DFT (PBEsol) predicts that La₃Mg₂Ga (P3̄m1, No. 164) has a K_0 of 42 GPa. DFT (PBEsol) gives Ca₃Al₂S₆ (R3, No. 146) a K_0 of 28 GPa. PET-OMAD-S (machine-learned potential) predicts that Ca2Ga3Ge (Cm) has a K_0 of 52 GPa. SevenNet-0 (machine-learned potential) gives Mo₅RhAl₂ (P4̄m2, No. 115) a K_0 of 237 GPa. PET-MAD-S 1.6 (machine-learned potential) predicts that ordered AlP₀.₄Sb₀.₆ (R3m, No. 160) has a K_0 of 60 GPa. hybrid DFT (HSE06) gives Na₂YAgI₂Br₄ (P1, No. 1) a K_0 of 15 GPa. DFT (PBEsol) gives NaBrCl2 (P63/mmc) a K_0 of 15 GPa. GFN1-xTB (tight binding) predicts that TiGe₃C₄ (P3m1, No. 156) has a K_0 of 158 GPa. DFT (PBEsol) predicts that B₆AsP₃Sb₂ (P1, No. 1) has a K_0 of 140 GPa. DFT (PBEsol) gives LaCuAl₆ (P4/mmm, No. 123) a K_0 of 82 GPa. DFT (PBEsol) predicts that Hf₆Nb₂VIn₃ (Cmmm, No. 65) has a K_0 of 116 GPa. PET-MAD-S 1.6 (machine-learned potential) predicts that ordered Hg₀.₇₅Zn₀.₂₅Se (I4̄2m, No. 121) has a K_0 of 50 GPa. DFT (PBEsol) predicts that A15 Cr₃Pt has a K_0 of 285 GPa. DFT (PBEsol) predicts that LiPd₂H (Fd3̄m, No. 227) has a K_0 of 84 GPa. hybrid DFT (HSE06) predicts that Rh₅Zn (P4/mmm, No. 123) has a K_0 of 243 GPa. DFT (PBEsol) predicts that Ga₂AlPBi₂ (Imm2, No. 44) has a K_0 of 52 GPa. Experiment gives InNbO4 (P2/c) a bulk modulus of 179 GPa (powder, synchrotron X-ray diffraction under pressure). DFT (r2SCAN) predicts that InNbO4 (P2/c) has a K_0 of 182 GPa. SevenNet-l3i5 (machine-learned potential) gives K₆O₂Se (P3̄1m, No. 162) a K_0 of 24 GPa. PBE0 predicts that Fr₂PI₅ (I4mm, No. 107) has a K_0 of 7 GPa. hybrid DFT (HSE06) gives Hf₅Pd (P4/mmm, No. 123) a K_0 of 116 GPa. DFT (LDA) predicts that BaSr₂SnO (P4/mmm, No. 123) has a K_0 of 51 GPa. PET-OMAD-S (machine-learned potential) gives ZrMgSi (P6̄m2, No. 187) (remark: doubtful: it relaxed to a cell whose proportions differ from the given one's by over 8%) a K_0 of 98 GPa. DFT (PBEsol) predicts that K2GaScO4 (P2/m) has a K_0 of 111 GPa. PET-OMat-S (machine-learned potential) predicts that Zr₃RuZn₂ (P4/mmm, No. 123) has a K_0 of 121 GPa. DFT (PBEsol) gives Ba₂RuZnO₆ (Fm3̄m, No. 225) (remark: not the ground state) a K_0 of 142 GPa. MACE-MPA-0 (machine-learned potential) gives Al2B2NAs3 (Cm) a K_0 of 52 GPa. DFT (PBEsol) predicts that Cs₂Li₄Br₅Cl (I4̄2m, No. 121) has a K_0 of 20 GPa. DFT (PBEsol) predicts that Sr₂RuAuSi₂ (P4̄m2, No. 115) has a K_0 of 34 GPa. SevenNet-l3i5 (machine-learned potential) predicts that NiSnSb (Pmn21) (remark: doubtful: it relaxed to a cell whose proportions differ from the given one's by over 8%) has a K_0 of 84 GPa. hybrid DFT (HSE06) gives SrAg2Al3 (P6/mmm) a K_0 of 70 GPa. hybrid DFT (HSE06) predicts that MoWO₅ (Amm2, No. 38) has a K_0 of 246 GPa. DFT (LDA) predicts that ordered ZnSe₀.₅Te₀.₅ (I4̄2d, No. 122) has a K_0 of 63 GPa.